Computed values

PET-OMat-S (machine-learned potential) run on Ge2BiSbTeSe4 (space group Cm), -3.6% (100) biaxial strain, out-of-plane dimension fixed finished: strain energy per atom = 22.43 meV/atom, mean in-plane normal stress in the tension-positive convention = -3.810 GPa
DFT (PBE) run on Li2O (space group Fm-3m), under biaxial strain of +3.6% in the (001) plane finished: crystallographic density Dx = 1.878 g/cm3, average nearest-neighbor distance = 2.048 Å, minimum first-shell distance around Li = 2.048 Å, maximum first-shell bond length around lithium = 2.048 Å, perpendicular strain ε⊥ along the (001) normal = -0.592 %; vs observed: unstrained Li2O (Fm-3m): density 2010 kg/m³ (298 K, theoretical density)
AM05 run on RuPt (space group P-6m2) finished: electronic density of states near the Fermi level (within about 0.2 eV) = 1.351 states/eV per atom, average electron speed at the Fermi level = 3.672 10⁵ m/s
DFT (PBE) run on β1-NiZn, under biaxial strain of -2.4% in the (001) plane finished: unit-cell parameter a = 2.651 Å, lattice constant c = 3.399 Å, crystallographic density Dx = 8.624 g/cm3, average nearest-neighbor distance = 2.530 Å, minimum first-shell distance around Zn = 2.530 Å, maximum first-shell bond length around zinc = 2.651 Å; vs observed: unstrained NiZn (L1_0, P4/mmm): a = 2.73, c = 3.19 Å
GW (G0W0@PBEsol) run on Cs2Se (space group P63/mmc), under 1 GPa pressure finished: theoretical minimum direct band gap = 3.414 eV
DFT (PBEsol) run on KLaSn2O6 (space group I-42m), -2.25% (001) biaxial strain, out-of-plane dimension fixed finished: strain energy per atom = 16.39 meV/atom, mean in-plane normal stress in the tension-positive convention = -8.886 GPa
r2SCAN meta-GGA run on zinc blende BeO finished: mean atomic volume = 7 Å³ per atom; vs observed: BeO (P63mc): volume 6.90 Å³/atom (diffraction)
SevenNet-l3i5+D3(BJ) (machine-learned potential) run on ordered W0.5Mo0.5SSe (space group P3m1), under biaxial strain of +2.4% in the (0001) plane (remark: without LO-TO splitting) finished: highest Γ-point phonon frequency = 412 1/cm